Calculated properties

When GeSi2O6 (C222) (-1% biaxial strain in the (001) plane) is calculated with PET-OMat-S+D3(BJ) (machine-learned potential), the V/N is 14.6 Å3/atom.
When AuVTe2 (P-3m1) is calculated with GGA-PBE (remark: not the ground state), the V/N is 23.9 Å3/atom.
We ran SevenNet-0 (machine-learned potential) on InAl3P2As2 (Pm) (biaxially strained by +2.4% in the (001) plane) and found that its V/N is 24.1 Å3/atom.
When BeHg3Zn2S6 (Cm) is calculated with r²SCAN, the lattice parameter a is 20.71 angstrom, the unit-cell parameter b is 3.913 angstrom, the lattice parameter c is 6.806 angstrom, the volumetric mass density is 5.947 g/cc, the ⟨dNN⟩ is 2.315 angstrom and the β (conventional cell) is 109.0 °.
When Co2CuAl (P-6m2) is calculated with EAM (force field) (remark: without LO-TO splitting), the highest phonon wavenumber at q = 0 (without LO–TO splitting) is 307 cm-1.
We ran GGA-PBEsol on BeGeBi2 (P3m1) and found that its DOS within ~0.2 eV of EF is 0.190 states/eV per atom and its mean Fermi velocity ⟨vF⟩ is 5.219 10⁵ m/s.
We ran r²SCAN on cubic perovskite BaRuO3 (Pm-3m) (at 2 GPa) and found that its DOS within ~0.2 eV of EF is 0.248 states/eV per atom, its spin polarization ratio near the Fermi energy is -54.58 % and its largest local spin magnetic moment μ_spin is 1.289 μ_B.
We ran PET-OMat-S (machine-learned potential) on NaCrWS4 (P2/m) and found that its heat of formation is -0.70 eV per atom.
When SrMg2As2 (P-3m1) is calculated with SCAN, the V/N is 25.0 Å3/atom.
We ran SevenNet-l3i5 (machine-learned potential) on Zn2SnGeO6 (R3) (-1.5% biaxial strain in the (0001) plane) and found that its strain energy is 5.731 meV atom⁻¹ and its mean in-plane stress (negative in compression) is -5.720 GPa.
When CdTe (P6_3/mmc) is calculated with r2SCAN+D4 (remark: doubtful: it includes the strain energy of another functional's geometry), the heat of formation is -0.39 eV per atom. Experimentally, CdTe (F-43m) has a formation enthalpy of -92 kJ/mol (298 K).
We ran PET-OMat-S (machine-learned potential) on AgCrSSe (R3m) (ε_[0001] = +0.5%, uniaxial) and found that its V/N is 20.0 Å3/atom.
We ran GFN1-xTB (tight binding) on brookite TiO2 (Pbca) (ε_[010] = -1.5%, uniaxial) and found that its strain energy is 1.252 meV atom⁻¹ and its tension-positive uniaxial stress is -2.762 GPa.
When Nb2SSe2Te (P3m1) (P3m1 ordered phase, 27% dissimilar pairs) is calculated with rev-vdW-DF2, the DOS within ~0.4 eV of EF is 0.778 states/eV per atom and the energy relative to the P3m1 ordering with 8% unlike pairs is -3.003 meV atom⁻¹.
We ran SevenNet-l3i5 (machine-learned potential) on CoFe (P-6m2) (biaxially strained by -0.5% in the (0001) plane) and found that its V/N is 11.0 Å3/atom. Experiment gives unstrained CoFe (Pm-3m) a volume of 11.66 Å³/atom (diffraction).
We ran BLYP on InGa5P5As (P3m1) (+1% uniaxial strain along [0001]) and found that its computed Eg (direct) is 0.651 eV.